IrNbW$_2$ (P4$_2$/mmc, tetragonal), constrained to the Ta$_2$NbIr lattice
functional: optB88-vdW
density of states N(E) averaged over approximately E$_F$ ± 0.2 eV: 1.255 states/eV per atom

GaAl4N5 (Imm2), +1% uniaxial strain along [100], other dimensions held
functional: HSE06
computed E$_g$: 4.45 eV

Mo$_3$Ti$_5$ (Im-3m, cubic)
functional: EAM (force field)
longitudinal sound speed in the polycrystalline material: 6.138 km/s
S-wave velocity of the polycrystalline material: 3.257 km/s
θ$_D$ from elastic constants: 423.9 K

LaMgPdSi$_2$ (I-4m2, tetragonal)
functional: LDA
atomic volume: 18.4 Å³/atom

AlFeMnPt (F-43m, cubic)
functional: PBEsol
softest optical mode frequency at q = 0 (negative if unstable): 188.9 1/cm

L12 CoPt$_3$, +1.2% shear, axes [110] and [001]
functional: PBEsol
density of states N(E) averaged over approximately E$_F$ ± 0.2 eV: 1.368 states/eV per atom
avg. Fermi velocity v$_F$: 3.229 10⁵ m/s
spin polarisation near the Fermi level: -38.93 %
maximum atom-resolved spin moment: 1.943 μB
elastic strain energy: 0.851 meV/atom
τ$_{shear}$: 1.614 GPa
experiment: unstrained CoPt3 (Pm-3m): ordered moment = 1.64 μB (for Co, polarized neutron diffraction)

As$_4$Ga$_4$MgSe (R3m, rhombohedral)
functional: vdW-DF3-opt2
remark: doubtful: it includes the strain energy of another functional's geometry
heat of formation: -0.49 eV atom⁻¹

AuLiP$_2$ (C2/m, monoclinic)
functional: r2SCAN
computed smallest valence-to-conduction band gap at the same k-point: 1.635 eV

CuAu2NiIn (P3m1)
functional: r2SCAN
heat of formation: 0.13 eV atom⁻¹

BiI$_6$InRb$_2$ (R-3, rhombohedral), -1.2% (11-20) biaxial strain
functional: PET-MAD-S 1.6 (machine-learned potential)
elastic strain energy: -2.093 meV/atom
direction-averaged in-plane stress σ$_{ip}$ (positive for tension): -0.132 GPa

AlGaPt$_2$ (P4/mmm, tetragonal)
functional: rSCAN
remark: doubtful: it includes the strain energy of another functional's geometry
formation energy referenced to the Pm-3m phases of PtAl and PtGa: 11.44 meV/atom

CaMn$_2$O$_8$ (P-3m1, trigonal)
functional: rVV10
remark: without LO-TO splitting
highest phonon wavenumber at q = 0 (without LO–TO splitting): 960 1/cm